Simulation summary

BSb (space group P4$_2$/mnm) was studied in hybrid DFT (HSE06), where its volume equals 18.8 Å³ per atom.

LiO$_8$ (space group P$\bar{1}$) was studied in DFT-PBEsol (remark: doubtful: it includes the strain energy of another functional's geometry), where its formation energy equals -0.34 eV per atom.

Within r²SCAN+rVV10, ZrTiSi (space group P$\bar{6}$2m) is found to have a formation energy of -0.87 eV per atom.

Within r²SCAN+SOC, Cs2Mg2SnTe4 (space group C2/m) is found to have a volume of 38.7 Å³ per atom.

Within BEEF-vdW, FrBe$_2$BO$_3$F$_2$ (space group R32) is found to have an electron effective mass of 0.47 electron masses.

AcLuO$_3$ (space group Cm) was studied in DFT-PBEsol (remark: doubtful: the cell's symmetry or starting geometry may have kept it from a lower structure), where its static dielectric constant equals 20.4.

Within vdW-DF-cx, Ti$_2$Ru (space group I4/mmm) is found to have a resistivity times mean free path, ρλ (in the basal plane) of 6.846 10⁻¹⁶ Ω m² and a resistivity times mean free path, ρλ (along c) of 17.95 10⁻¹⁶ Ω m².

wakefieldite (YVO$_4$) (ε$_{biax}$ = -4.5% in the (001) plane) was studied in CHGNet 0.3.0 (machine-learned potential), where its volume equals 13.1 Å³ per atom. As measured, unstrained YVO4 (I41/amd) has a volume of 13.28 Å³/atom (diffraction).

Within HISS, MoGeSi (space group C2/c) is found to have a density of states within about 0.2 eV of the Fermi level of 0.123 states/eV per atom.

Within DFT (r2SCAN), Mg4ZnO5 (space group Immm) (-1% biaxial strain in the (010) plane) is found to have a mean lattice thermal conductivity at 300 K of 22.49 W/(m K) and a mean lattice thermal conductivity at 300 K with a single isotope of each element of 23.49 W/(m K).

VGa (space group Cmcm) was studied in CHGNet 0.3.0 (machine-learned potential), where its volume equals 14.3 Å³ per atom.

Hf3TiCN2 (space group I4mm) was studied in r²SCAN+rVV10, where its density of states within about 0.2 eV of the Fermi level equals 0.475 states/eV per atom.

Within hybrid DFT (HSE06), TaSiP (space group P4/nmm) is found to have an elastic constant C33 of 466.8 GPa, an elastic constant C44 of 111.5 GPa, a Poisson's ratio (Hill average) of 0.218, a longitudinal speed of sound in a polycrystal of 6.467 km/s, a transverse speed of sound in a polycrystal of 3.883 km/s and an elastic Debye temperature of 519.0 K.

Within r²SCAN-L, Hf$_2$GaC (space group R3m) is found to have a density of states within about 0.2 eV of the Fermi level of 0.258 states/eV per atom and a mean Fermi velocity of 6.021 10⁵ m/s.

Within DFT (r2SCAN), BaMg$_3$O$_4$ (space group Cmmm) is found to have an electron effective mass of 0.32 electron masses.

Within DFT (r2SCAN), Cs$_2$Rb$_2$AuI$_2$Br (space group Cmmm) is found to have a volume of 50.5 Å³ per atom.

Sn3GeO8 (space group P-4m2) (-2% biaxial strain in the (110) plane) was studied in DFT (r2SCAN), where its lattice constant a equals 3.938 Å, its lattice constant c equals 9.747 Å, its density equals 6.120 g/cm³, its mean distance to the nearest neighbour equals 1.973 Å, its shortest distance from Sn to its first shell of neighbours equals 2.027 Å and its longest distance from Sn to its first shell of neighbours equals 2.078 Å.

Rh2Au3 (space group I4/mmm) was studied in WC, where its density of states within about 0.2 eV of the Fermi level equals 1.182 states/eV per atom, its spin polarisation near the Fermi level equals -30.39 % and its largest spin moment on one atom equals 0.628 μB.

Within DFT (LDA), Cd$_3$Sc$_3$As$_3$SeS$_2$ (space group Cm) is found to have a calculated smallest direct gap of 1.727 eV.

Within SevenNet-l3i5 (machine-learned potential), Zn5HgO6 (space group C2/m) is found to have a lowest optical phonon at the zone centre (negative if imaginary) of -66.26 cm⁻¹.

Within DFT-PBEsol, Ti$_6$Si$_2$P (space group P$\bar{6}$2m) is found to have a volume of 15.0 Å³ per atom.

Mg$_2$ZnO$_3$ (space group P$\bar{6}$m2) was studied in M06, where its calculated band gap equals 4.43 eV.

Within HISS, BaCu$_2$BP (space group I4mm) (constrained to the BaIr$_2$BP lattice) is found to have a calculated band gap of 0.00 eV.

Sr$_2$AuO$_2$Br (space group R$\bar{3}$m) was studied in BLYP (remark: without LO-TO splitting), where its highest zone-center phonon equals 540 cm⁻¹.

RhGaS (space group Pmn21) (-2% uniaxial strain along [010]) was studied in AM05, where its calculated band gap equals 0.28 eV.

Within PET-OMat-S (machine-learned potential), Ca$_2$N$_2$F (space group C2/c) (ε$_{biax}$ = +1% in the (001) plane) is found to have a volume of 15.3 Å³ per atom.

Y$_2$Se$_3$ (space group P2$_1$/m) was studied in hybrid DFT (HSE06), where its calculated band gap equals 2.10 eV.

Within DFT (LDA), InNi$_2$Sn (space group P4/mmm) is found to have a formation energy of -0.13 eV per atom.

Within DFT-PBEsol, B1 SrO (ε$_{biax}$ = +1.2% in the (110) plane) (remark: without LO-TO splitting) is found to have a highest zone-center phonon of 204 cm⁻¹. Experiment gives unstrained SrO (Fm-3m) a highest zone-centre phonon of 224 cm⁻¹.

Li2BaMg2Ge2 (space group R-3m) was studied in DFT (LDA), where its formation energy equals -0.49 eV per atom.

Y$_2$B$_2$O$_4$SeS (space group Cm) was studied in DFT-PBEsol, where its volume equals 18.6 Å³ per atom.

YHfPt$_4$Ga$_2$ (space group P$\bar{6}$m2) was studied in PET-OMat-S (machine-learned potential), where its bulk modulus equals 147 GPa.